{"compound": "Cd2Hg2ZnS5", "space_group": "I-4m2", "system": "-0.5% biaxial strain in the (001) plane", "method": "HSE", "atomic volume [Å^3/atom]": 24.4}
{"compound": "ε-FeSi-type nickel monosilicide", "system": "(001) biaxial strain, ε = -2%", "method": "MACE-MPA-0 (machine-learned potential)", "E_strained − E_unstrained [meV atom⁻¹]": 7.441, "mean in-plane stress σ_∥ (positive = tensile) [GPa]": -5.312}
{"compound": "rhombohedral RuNb2Ti2", "space_group": "R-3m", "method": "r²SCAN", "computed electronic band gap [eV]": 0.00}
{"compound": "rhombohedral Al4BP5", "space_group": "R3m", "method": "GFN1-xTB (tight binding)", "remark": "without LO-TO splitting", "highest optical phonon frequency at Γ [cm-1]": 641}
{"compound": "Cd6Te3S2Se", "space_group": "Cm", "method": "HSE", "maximum zone-centre vibrational frequency of the computational cell [cm-1]": 257.0, "ΔE_mix vs. P31m Cd6S5Se and P31m Cd6Te5Se [meV atom⁻¹]": 18.52}
{"compound": "Sc2AlN3", "space_group": "Immm", "method": "DD-RSH-CAM", "computed electronic band gap [eV]": 1.76}
{"compound": "defect chalcopyrite manganese thiogallate", "system": "(001) biaxial strain, ε = -3%", "method": "r2SCAN+rVV10", "computed electronic band gap [eV]": 1.86, "measured": "unstrained MnGa2S4 (I-4): band gap 3.47 eV (single crystal, in the basal plane, spectroscopic ellipsometry)"}
{"compound": "YCo2Ge2", "space_group": "I4/mmm", "method": "AM05", "atomic volume [Å^3/atom]": 15.4}